| crystal | space group | system | functional | result | measured |
|---|---|---|---|---|---|
| NbMo3C2N2 | Pmm2 | - | PET-MAD-S 1.6 (machine-learned potential) | ΔH_f -0.54 eV/atom | - |
| Ti5Al2C3 MAX phase | - | - | rSCAN | calculated E_gap 0.00 eV | - |
| FePt2Ni9 | Cmmm | - | LAK | near-Fermi-level density of states (DOS, window half-width ≈ 0.4 eV) 0.851 states/eV per atom; near-E_F spin polarization -68.04 %; maximum spin magnetic moment on a single atom 3.254 μ_B | - |
| CaCr4S8 | R-3m | spins alternating (10-10) planes | HSEsol | calculated E_gap 0.00 eV | - |
| Si2GeO6 | C2 | +3.6% biaxial strain in the (001) plane | rigid-ion Morse (force field) | average volume per atom 14.7 A^3/atom | - |
| Rb2SBr3I3 | R3m | +4.5% shear strain between [0001] and [1-100] | PBEsol | strain-induced change in total energy 1.328 meV/atom; τ_shear 0.303 GPa | - |
| 3R-NbS2 | R3m | - | PBE+D3(BJ) | C13 10.51 GPa; C33 63.11 GPa; C44 12.63 GPa; ν (Hill average) 0.265 | - |
| 3R-MoS2 | R3m | - | LDA | average volume per atom 16.8 A^3/atom | volume 17.68 Å³/atom (diffraction) |